DFT results

| Crystal | Space group | System | lab value | Theory | Remark | Result |
|---|---|---|---|---|---|---|
| Ba2ZrPbO6 | P4/mmm | - | - | PBEsol | - | average volume per atom 15.1 Å^3/atom |
| AlB3N2P2 | Cm | neutral V_{P} (3-fold site), supercell size: 32 atoms | - | LDA | doubtful | total spin magnetic moment of the cell 0.004 μ_B; largest local spin magnetic moment μ_spin 0.000 μ_B |
| BeZnS2 | P3m1 | neutral Be-on-Zn antisite, under -3% of biaxial strain in the (0001) plane, 36-atom cell | - | HSE06 | - | calculated maximum gap around the Fermi energy 4.213 eV; calculated HOMO-LUMO energy gap ΔEHL 4.213 eV |
| TiMoS4 | P-6m2 | Cl substituting for S (next to 3 Mo), 6.25% Cl | - | LDA | - | density of states N(E) averaged over approximately EF ± 0.4 eV 0.263 states/eV per atom |
| Al2TaNbO8 | Cm | - | - | LDA | - | heat of formation -3.32 eV atom⁻¹ |
| (100) Zn3SSe2 surface | Cmc21 | film 17.6 angstroms in thickness | - | PBE+D3(BJ) | - | electron affinity 3.79 eV |
| YSc4AlN6 | Cm | - | - | PBE | - | polycrystalline transverse sound velocity 5.268 km s⁻¹; θD from elastic constants 765.5 K |
| H4NF | P63mc | O_{F}, 12.5% O doping | - | LDA | - | total spin magnetic moment of the cell 1 μ_B; largest local spin magnetic moment μ_spin 0.466 μ_B |
| (110) MgLaAuAl surface | F-43m | film 7.6 angstroms in thickness | - | PET-OMat-S (machine-learned potential) | - | surface energy γ 0.72 J m-2 |
| (11-20) wurtzite GaP surface | - | film 5.7 angstroms in thickness | GaP (zinc-blende, F-43m): surface energy 1.9 J/m² ((110) face) | MACE-MPA-0 (machine-learned potential) | - | surface energy γ 0.65 J m-2 |
| Hf5C2N3 | C2/m | B_{N} (site 2 of 2), 1/9 substitution | - | PBE | - | density of states N(E) averaged over approximately EF ± 0.4 eV 0.242 states/eV per atom |
| Li3AgC2O6 | P1 | - | - | SevenNet-0 (machine-learned potential) | doubtful: the cell and its end members may not have kept one structure | mixing energy relative to Ag2CO3 and Li2CO3 in the P21/m structure 17.14 meV/atom |
| FeNi6 | C2/m | (100) surface, 12.4 Å film | - | EAM (force field) | - | surface energy γ 1.94 J m-2 |
| WMoN2 | Pnnm | (100) surface, 4.9 Å film | - | PET-OMAD-S (machine-learned potential) | - | surface energy γ 1.81 J m-2 |
| (100) Ti2PtNiSi2 surface | Pmn21 | film 3.7 angstroms in thickness | - | PBEsol | - | surface energy γ 2.47 J m-2 |
| (111) γ′-WCo3 surface | - | film 6.2 angstroms in thickness | - | EAM (force field) | - | surface energy γ 2.01 J m-2 |
| Hf3ZrO8 | P1 | - | - | PBE | - | average bond length from Zr to its 7 closest atoms 2.171 Å |
| (100) orthorhombic MoGe2 surface | - | film 9.5 angstroms in thickness | - | LDA | - | electron work function 4.97 eV |
| (110) zinc-blende AlAs surface | - | film 6.0 angstroms in thickness | - | r2SCAN | - | average nearest-neighbor distance 2.436 Å; z_max − z_min of the slab's atomic positions 4.436 Å; minimum interatomic distance 2.419 Å |
| TaNbAsP | Imm2 | - | - | PBEsol | - | average volume per atom 16.3 Å^3/atom |
| CuZn | - | film with its surfaces parallel to the (110) planes, ~8 Å thick, outermost Cu replaced by Ag | - | PBE | - | electron work function 4.43 eV |
| (110) face-centered cubic Pd surface | - | film 4.2 angstroms in thickness | work function 5.13 eV ((110) face, Experiment quoted from Yagi et al.) | PBE | - | electron work function 4.63 eV |
| SnSi3O8 | C2 | - | - | BLYP | doubtful | mh* (harmonic average over directions) 4.058 m_0 |
| Sb2STe2 | R3m | - | - | PBE+D3(BJ) | - | average volume per atom 28.4 Å^3/atom |
| (11-20) IrAl3 surface | R-3m | film 5.8 angstroms in thickness | - | r2SCAN | - | surface energy γ 1.60 J m-2 |
| CoAl3 | Pm-3m | Ga_{Al}, 1/24 substitution | - | revPBE | - | density of states N(E) averaged over approximately EF ± 0.4 eV 0.395 states/eV per atom |
| Nb2CN | Pmm2 | neutral H interstitial, 32-atom cell | - | r2SCAN | - | density of states N(E) averaged over approximately EF ± 0.4 eV 0.455 states/eV per atom |
| Sn3GeS4Se4 | P-3m1 | neutral Sn vacancy (next to 3 S and 3 Se), 36-atom cell | - | r²SCAN+D3(BJ) | - | average outward relaxation of the first-neighbor shell around the defect -0.215 Å; greatest distance moved by any host atom 2.797 Å |
| (110) ZrTiSi4 surface | F222 | film 8.5 angstroms in thickness | - | PBEsol | - | electron work function 4.04 eV |
| In3Ga2P3As2 | Cm | - | - | PET-MAD-S 1.6 (machine-learned potential) | - | bulk elastic modulus 64 GPa |
| Ga3Sn | Cm | - | - | PBE | - | density of states N(E) averaged over approximately EF ± 0.2 eV 0.285 states/eV per atom; average vF 9.607 10⁵ m/s |
| IrAl5Cu | P-6m2 | Au_{Al} (site 6 of 6), 10% Au doping | - | PBE | doubtful | volumetric strain based on volume per atom 1.473 % |